Simulation summary

Crystal  Space group  System  Method  Remark  Result  measured
InGaN2  Cm  Ge substituting for In (site 2 of 4), 1 in 8  HSE06 hybrid DFT  -  calculated maximum bandgap in the neighbourhood of the Fermi energy 1.342 eV; calculated E_LUMO − E_HOMO 0.000 eV  In0.5Ga0.5N (alloy, wurtzite, P63mc): band gap = 1.75 eV (film, 295 K, optical absorption)
monoclinic Cd₈Mg₂S₆TeSe₃  #6  -  PET-OMAD-S (machine-learned potential)  -  atomic volume 26.2 A^3/atom  -
Ti2VSi2  P4/mbm  As substituting for Si, 1 in 12  LAK  doubtful: it includes the strain energy of another functional's geometry  substitution energy E_sub -0.12 eV  -
Mo2Co3NiSi6  Pm  -  r2SCAN meta-GGA  -  density of states within about 0.4 eV of the Fermi energy 0.440 states/eV per atom; excess enthalpy over a mechanical mixture of R3m MoNi₂Si₃ and R3m MoCo₂Si₃ 10.88 meV per atom  -
monoclinic Au₆Rb₄Cs₂Sb₃As  #6  -  PET-MAD-S 1.6 (machine-learned potential)  -  ΔH_f -0.57 eV per atom  -
tetragonal W₂V₅Ti  #139  Sc-for-Ti substitution (Sc_{Ti}), substitution level 1/4  TM  doubtful: it includes the strain energy of another functional's geometry  substitution energy E_sub 1.11 eV  -
Yb2Pd2In  P4/mbm  neutral Yb-on-In antisite, 40-atom cell  DFT (PBEsol)  doubtful: the average over energy may be far from the value at the Fermi level itself, and can even change the other way  density of states within about 0.4 eV of the Fermi energy 5.421 states/eV per atom  -
cubic Zn₄ScCa  #216  Hg-for-Zn substitution (Hg_{Zn}), substitution level 1/16  DFT-LDA  -  density of states within about 0.4 eV of the Fermi energy 0.595 states/eV per atom  -
tetragonal MnCuSrGe₂  #119  -  PET-OMat-S (machine-learned potential)  -  atomic volume 19.4 A^3/atom  -
tetragonal ordered Sr₀.₈Ca₀.₂Te  #139  neutral Sr vacancy (V_{Sr}) (site 2 of 2), 30-atom supercell, referenced to the pure elements  DFT (PBEsol)  -  formation enthalpy 5.83 eV  -
MoIrCo2  P4/mmm  neutral Co vacancy, 32-atom cell, from the pure elements  MACE-MPA-0 (machine-learned potential)  -  formation enthalpy 2.00 eV  -
monoclinic Ag₃Te  #12  neutral Ag vacancy (V_{Ag}) (site 2 of 3), in the tellurium-rich limit, using a cell of 32 atoms  HSE06 hybrid DFT  doubtful: it includes the strain energy of another functional's geometry  formation enthalpy -0.53 eV  -
trigonal LaH₆P₃O₁₂  #143  As-for-P substitution (As_{P}), substitution level 1/9  r2SCAN meta-GGA  doubtful: the cell isn't fully relaxed  substitution energy E_sub 3.98 eV  -
triclinic Ag₂Te₂Se  #2  Mn-for-Ag substitution (Mn_{Ag}) (next to 3 Ag and 5 Te), substitution level 1/12  HSE06 hybrid DFT  doubtful: the moment doesn't fit the electron count, so bands are partly filled on this k-mesh  calculated maximum bandgap in the neighbourhood of the Fermi energy 0.367 eV; calculated E_LUMO − E_HOMO 0.000 eV; total spin magnetic moment of the cell 4.244 μB; highest spin magnetic moment among all atomic sites 4.448 μB  -
PdAl6Ge2  P31m  -  optB88-vdW  -  density of states within about 0.4 eV of the Fermi energy 0.319 states/eV per atom  -
PbGeSi14C4  P1  -  PET-MAD-S 1.6 (machine-learned potential)  -  arithmetic mean of the Voigt and Reuss shear moduli 70.14 GPa; E_VRH 173.1 GPa; ω_max(Γ) of the simulation cell 728.5 cm^-1; excess enthalpy over a mechanical mixture of Cm GeSi₇C₂ and Cm PbSi₇C₂ 2.020 meV per atom; polycrystalline Poisson's ratio ν (Hill average) 0.234; polycrystalline longitudinal sound velocity 7.503 km/s  -